Calculated properties

Task: estimate the r2SCAN+U result for Rb2NiScF6 [I4/mmm].
Answer: D_calc 4.02 g/cm³ and energy relative to competing phases 146 meV/atom

Task: estimate the r²SCAN result for Ta3Ge [I-4].
Answer: average volume per atom 17.3 Å^3/atom

Q: What does r²SCAN give for K2Cu3F11 [Immm]?
A: The D_calc is 3.70 g/cm³ and the cohesive energy of the solid is 3.45 eV/atom.

Task: estimate the r2SCANh result for ilmenite NaBiO3.
Answer: average volume per atom 14.2 Å^3/atom
Experimentally, NaBiO3 (R-3) has a volume of 14.31 Å³/atom (diffraction).